First-principles data

HSE12s run on PtAuB2 (F222, orthorhombic) finished: DOS within ~0.4 eV of E_F = 0.235 states/eV per atom
r2SCAN+D3(BJ) run on NbSn2S6, sheet finished: DOS within ~0.4 eV of E_F = 0.229 states/eV per atom
rev-vdW-DF2 run on Li4SrBi2 (R-3m, rhombohedral), (10-10) slab, t_film = 6.9 Å finished: electron affinity (EA) = 3.26 eV
HLE16 run on In2Ga5P4As3 (Cm), Sn substituting for Ga (site 2 of 5), 1 in 10 finished: calculated width of the largest electronic gap close to E_F = 0.796 eV, calculated E_LUMO − E_HOMO = 0.000 eV
DFT (PBEsol) run on LiOsF6 (R-3) finished: largest local magnetic moment (spin contribution) = 1.585 Bohr magnetons
r2SCAN+D3(BJ) run on WVS4 (Pmma) finished: DOS within ~0.4 eV of E_F = 0.444 states/eV per atom
DFT (LDA) run on Au2InSn (R3m, rhombohedral), (11-20) slab, t_film = 7.9 Å finished: DOS within ~0.2 eV of E_F = 0.394 states/eV per atom
HISS run on CuInBrI3 (P1), Al substituting for In, 1 in 5 finished: calculated width of the largest electronic gap close to E_F = 3.155 eV, calculated E_LUMO − E_HOMO = 3.155 eV
DFT (r2SCAN) run on Mn3Ga4 (R-3m, rhombohedral) finished: DOS within ~0.2 eV of E_F = 0.340 states/eV per atom, spin polarisation of the electronic states near the Fermi level = -26.26 %, largest local magnetic moment (spin contribution) = 2.986 Bohr magnetons
SG4 run on MgAlGaO4 (Imma, orthorhombic) finished: G_Hill = 87.74 GPa, E_VRH = 227.1 GPa, enthalpy of mixing ΔH_mix from the Fd-3m end members MgAl2O4 and MgGa2O4 = 7.209 meV atom⁻¹, Poisson's ratio (Voigt–Reuss–Hill average) = 0.294, polycrystalline longitudinal sound velocity = 8.265 km/s, transverse acoustic velocity v_T in polycrystalline form = 4.461 km/s
MACE-MPA-0 (machine-learned potential) run on YRhNiB2C (I-4m2, tetragonal), (100) slab, t_film = 7.2 Å finished: E_surf = 1.87 J/m^2
hybrid DFT (HSE06) run on Ru4IrNiAl4 (P4mm) finished: calculated E_g = 0.00 eV
DFT (r2SCAN) run on Cu4Zr2Te5S (Cm) finished: density = 6.249 g/cm^3, ⟨d_NN⟩ = 2.540 Å, lattice parameter along the a axis = 20.09 Å, cell parameter along the b axis = 4.052 Å, c lattice constant = 7.310 Å, angle β between the conventional lattice vectors a and c = 98.75 deg
SOGGA run on Al2GeSe (I-42d, tetragonal), (110) slab, t_film = 4.1 Å finished: E_vac − E_VBM = 5.16 eV
hybrid DFT (HSE06) run on WN (Cmcm, orthorhombic) finished: DOS within ~0.4 eV of E_F = 0.246 states/eV per atom
TM run on Pb2SeTe (Pmn21, orthorhombic), (100) slab, t_film = 9.1 Å finished: calculated direct gap E_g,dir = 1.027 eV; vs experiment: bulk PbSe0.5Te0.5 (alloy, Fm-3m): band gap 0.3 eV (300 K, optical gap)
DFT (r2SCAN) run on Pd2NiTe2 (Ibam), (010) surface, 11.3 Å film finished: work function φ = 4.61 eV
DFT (r2SCAN) run on MgV2Ga4 (I4/mmm, tetragonal) finished: lattice parameter along the a axis = 6.457 Å, c lattice constant = 5.170 Å
PBEsol+D3(BJ) run on NaBaAgSnSe4 (I-4), Pb substituting for Na, 1 in 4 (remark: doubtful: it includes the strain energy of another functional's geometry) finished: energy of substitution = 2.11 eV
DFT (r2SCAN) run on zinc-blende AlAs (F-43m), Nb substituting for Al, 1 in 27 finished: total magnetic moment per cell = 2 Bohr magnetons, largest local magnetic moment (spin contribution) = 1.315 Bohr magnetons
r2SCAN+rVV10 run on In4Ga2AlP7 (Cm, monoclinic), neutral In interstitial (In_i), pure-element reservoirs, 42-atom supercell (remark: doubtful) finished: ΔE_f = 4.38 eV
hybrid DFT (HSE06) run on KHBr2 (P63/mmc, hexagonal) finished: calculated width of the largest electronic gap close to E_F = 5.604 eV, calculated E_LUMO − E_HOMO = 5.604 eV
DFT (PBEsol) run on MgCoCrS4 (Imma, orthorhombic), neutral Cr antisite on the Co site (Cr_Co), cell size N_atoms = 28 finished: total magnetic moment per cell = 15 Bohr magnetons, largest local magnetic moment (spin contribution) = 2.738 Bohr magnetons
DFT (PBEsol) run on Y6Bi2SbO6 (Fmmm, orthorhombic) (remark: doubtful: it relaxed to a cell whose proportions differ from the given one's by over 8%) finished: mean atomic volume = 19.4 A^3/atom
SG4 run on Sc8Nb12Ge11As (Imm2, orthorhombic) finished: DOS within ~0.4 eV of E_F = 0.544 states/eV per atom
DFT (r2SCAN) run on Ta6FeRu (C2/m, monoclinic) finished: DOS within ~0.4 eV of E_F = 0.638 states/eV per atom
DFT (PBEsol) run on tetragonal zircon BiVO4 (I41/amd), Ag substituting for Bi, 1 in 8 finished: energy of substitution = 5.60 eV
rigid-ion Morse (force field) run on Mg4Zr3TiO12 (P-1, triclinic) finished: G_Hill = 97.76 GPa, E_VRH = 247.8 GPa, highest Γ-point phonon frequency of the simulation cell = 878.8 cm^-1, Poisson's ratio (Voigt–Reuss–Hill average) = 0.267, polycrystalline longitudinal sound velocity = 8.250 km/s, transverse acoustic velocity v_T in polycrystalline form = 4.650 km/s
hybrid DFT (HSE06) run on Ba3LaO4 (C2/m), (010) surface, 3.8 Å film finished: work function φ = 2.19 eV
DFT (r2SCAN) run on Cu2NiO3 (Pmmn), (100) surface, 7.9 Å film (remark: not the ground state) finished: magnetic moment per atom = 0.33 μB per atom
HSE12s run on MgVO3 (Cmcm, orthorhombic), (010) slab, t_film = 15.2 Å finished: magnetic moment per atom = 0.20 μB per atom
HISS run on AuAg3In2 (P3m1), Mg substituting for Ag (site 4 of 6), 1 in 24 finished: DOS within ~0.4 eV of E_F = 0.277 states/eV per atom